DFT results

| crystal | symmetry | system | theory | remark | result | measured |
|---|---|---|---|---|---|---|
| Ca₃SeC₃ | Cmmm, orthorhombic | - | r²SCAN | - | lowest optical-branch frequency at the BZ center (negative for an imaginary mode) 60.32 cm-1 | - |
| rock-salt strontium monosulfide | Fm3̄m, cubic | - | r²SCAN | - | volume per atom 27.6 A^3/atom | volume = 27.26 Å³/atom (diffraction) |
| Pd₃Cu | I4/mmm, tetragonal | - | GGA-PBEsol | - | phonon-induced electrical resistivity parallel to the basal plane at 300 K 11.79 μΩ·cm; c-axis electron-phonon resistivity at 300 K 22.61 μΩ·cm; λep 0.346; average distance an electron travels between collisions at 300 K 9.932 nm | - |
| Zr₄CuGa | I422, tetragonal | - | GGA-PBEsol | without LO-TO splitting | highest optical phonon frequency at Γ 273 cm-1 | - |
| NaLi₃B₂F₁₀ | C2/m, monoclinic | -0.5% biaxial strain parallel to (001) | HSE | - | a 12.84 Å; unit-cell parameter b 5.325 Å; volumetric mass density 2.412 g/cc; average nearest-neighbor distance 1.609 Å; shortest bond length from F to its first coordination sphere 1.392 Å; maximum first-shell bond length around fluorine 1.965 Å | - |
| Mg₅Y | Cmmm, orthorhombic | +1.2% shear deformation between [001] and [100] | HSE12s | - | lowest optical-branch frequency at the BZ center (negative for an imaginary mode) 138.8 cm-1 | - |
| ordered Rb₂S₀.₅Se₀.₅ | P4/mmm, tetragonal | +1% biaxial strain parallel to (001) | WC | - | calculated minimum direct band gap 1.946 eV | - |
| TiVInC | P-6m2 | - | PET-OMAD-S (machine-learned potential) | - | elastic constant C44 89.98 GPa; Voigt-Reuss-Hill Poisson ratio ν_VRH 0.234; polycrystalline P-wave velocity 6.107 km/s; vt (polycrystal) 3.599 km/s; elastic-constant Debye temperature TD 495.5 K | - |
| Ga2C | P-3m1 | - | r²SCAN | - | volume per atom 12.9 A^3/atom | - |
| Mg₂YAg₃ | P4/mmm, tetragonal | - | r²SCAN | - | volumetric mass density 6.401 g/cc; average nearest-neighbor distance 2.912 Å; a 3.363 Å; cell parameter along the c axis 10.58 Å; ⟨d⟩ from the Ag site to its 14 NNs 3.158 Å | - |
| SrMg₂Sn₂ | I4/mmm, tetragonal | - | vdW-DF-cx | - | volume per atom 28.2 A^3/atom | - |
| lithium platinate | C2/m, monoclinic | - | DD-RSH-CAM | - | calculated electronic band gap 4.97 eV | band gap = 2.3 eV (UV-visible reflectance) |